Ag₂CuSn [Pmn2₁], -3.6% isotropic strain within the (001) plane | LDA | N(E) within ~0.2 eV of EF: 0.256 states/eV per atom
NbRh [P4/mmm] | rSCAN | N(E) within ~0.2 eV of EF: 0.798 states/eV per atom | average Fermi velocity: 6.279 10⁵ m/s
CoPb2TeO6 [Fm-3m] | revTPSS (remark: not the ground state) | N(E) within ~0.2 eV of EF: 0.672 states/eV per atom | spin polarisation of the electronic states near the Fermi level: -97.73 % | largest atomic spin magnetic moment: 2.533 Bohr magnetons [lab value: CoPb2TeO6 (monoclinic ordered double perovskite, P21/c): ordered moment 2.43 μB (for Co, 5 K, neutron powder diffraction)]
InFeO₃ [Pm3̄m] | GGA-PBE | N(E) within ~0.2 eV of EF: 0.450 states/eV per atom | spin polarisation of the electronic states near the Fermi level: -52.12 % | largest atomic spin magnetic moment: 2.431 Bohr magnetons
Ni₄GeSn [P6̄m2] | LDA | N(E) within ~0.2 eV of EF: 0.616 states/eV per atom
LiIn [Fd-3m] | LDA | N(E) within ~0.2 eV of EF: 0.231 states/eV per atom | average Fermi velocity: 5.787 10⁵ m/s
TiTaGe₂ [Pmm2], -2% isotropic strain within the (100) plane | GGA-PBE | N(E) within ~0.2 eV of EF: 0.486 states/eV per atom | average Fermi velocity: 5.335 10⁵ m/s
Hf₃TiB₄ [Cmmm], external pressure of 12 GPa | GGA-PBEsol | N(E) within ~0.2 eV of EF: 0.493 states/eV per atom
Ag3Cu3Sn2 [Pm], -1% uniaxial strain along [001] | GGA-PBE | N(E) within ~0.2 eV of EF: 0.290 states/eV per atom | tension-positive uniaxial stress: -0.819 GPa
CoAuC₄ [R3̄m], fixed CoNiC₄ cell | r²SCAN | N(E) within ~0.2 eV of EF: 0.204 states/eV per atom
Co₃Pt₂Ni₃ [P4̄m2], +1.6% isotropic strain within the (001) plane | GGA-PBE | N(E) within ~0.2 eV of EF: 1.177 states/eV per atom | spin polarisation of the electronic states near the Fermi level: -66.40 % | largest atomic spin magnetic moment: 1.752 Bohr magnetons
LiCo3C [Pm-3m] | GGA-PBE | N(E) within ~0.2 eV of EF: 1.003 states/eV per atom | spin polarisation of the electronic states near the Fermi level: -81.54 % | largest atomic spin magnetic moment: 0.721 Bohr magnetons | GH: 92.42 GPa | Hill Young's modulus EH: 237.4 GPa | second-order elastic constant C11: 392.6 GPa
GaBP₂ [P3̄m1] | GGA-PBEsol | N(E) within ~0.2 eV of EF: 0.307 states/eV per atom
TaP (tantalum phosphide) [P6̄m2] | GGA-PBE | N(E) within ~0.2 eV of EF: 0.145 states/eV per atom | average Fermi velocity: 4.028 10⁵ m/s
alpha-zirconium [P6₃/mmc] | PW91+SOC | N(E) within ~0.2 eV of EF: 1.025 states/eV per atom
PtNi₃Pb₂Si₂ [Pm], fixed PtNi₃Ge₂Si₂ cell | GGA-PBE | N(E) within ~0.2 eV of EF: 0.276 states/eV per atom